DFT results

| Compound | Symmetry | observed | Method | Cell volume per atom [A^3/atom] |
|---|---|---|---|---|
| Ti2Ta7O9 | P4/mmm | - | DFT (PBE) | 12.4 |
| Co2O(SO4) | C2/m | - | DFT (r2SCAN) | 11.1 |
| chromium antimonate | P21/c | - | r2SCAN+U | 10.9 |
| FeIrF6 | R-3 | - | DFT (r2SCAN) | 12.3 |
| TiB4F3 | P4/mmm | - | DFT (PBE) | 11.5 |
| CuTe2Br | P21/c | volume = 28.44 Å³/atom (diffraction) | r2SCAN+rVV10 | 28.8 |
| PtS | P42/mmc | volume = 18.36 Å³/atom (diffraction) | r2SCAN+rVV10 | 18.4 |
| ScAl4CON3 | R3m | - | DFT (r2SCAN) | 10.9 |
| manganous oxide | P63/mmc | MnO (Fm-3m): volume = 10.97 Å³/atom (diffraction) | r2SCAN+U | 11.0 |
| Eu2SnS4 | Ama2 | Eu2SnS4 (Pnma): volume = 26.41 Å³/atom (diffraction) | DFT (PBE) | 26.4 |
| Hf2Os3Sb2 | R3m | - | DFT (PBE) | 18.8 |
| ZnIrF7 | Imma | - | DFT (r2SCAN) | 15.1 |
| NaCuSe | P4/nmm | volume = 19.11 Å³/atom (diffraction) | r2SCAN+rVV10 | 18.4 |
| quaternary Heusler MnCoRhSn | F-43m | - | DFT (r2SCAN) | 14.4 |
| CsKLu2O4 | P2/m | - | r2SCAN+rVV10 | 16.4 |
| CsTaB2O6 | P-1 | CsTaB2O6 (Pmn21): volume = 14.41 Å³/atom (diffraction) | DFT (r2SCAN) | 14.4 |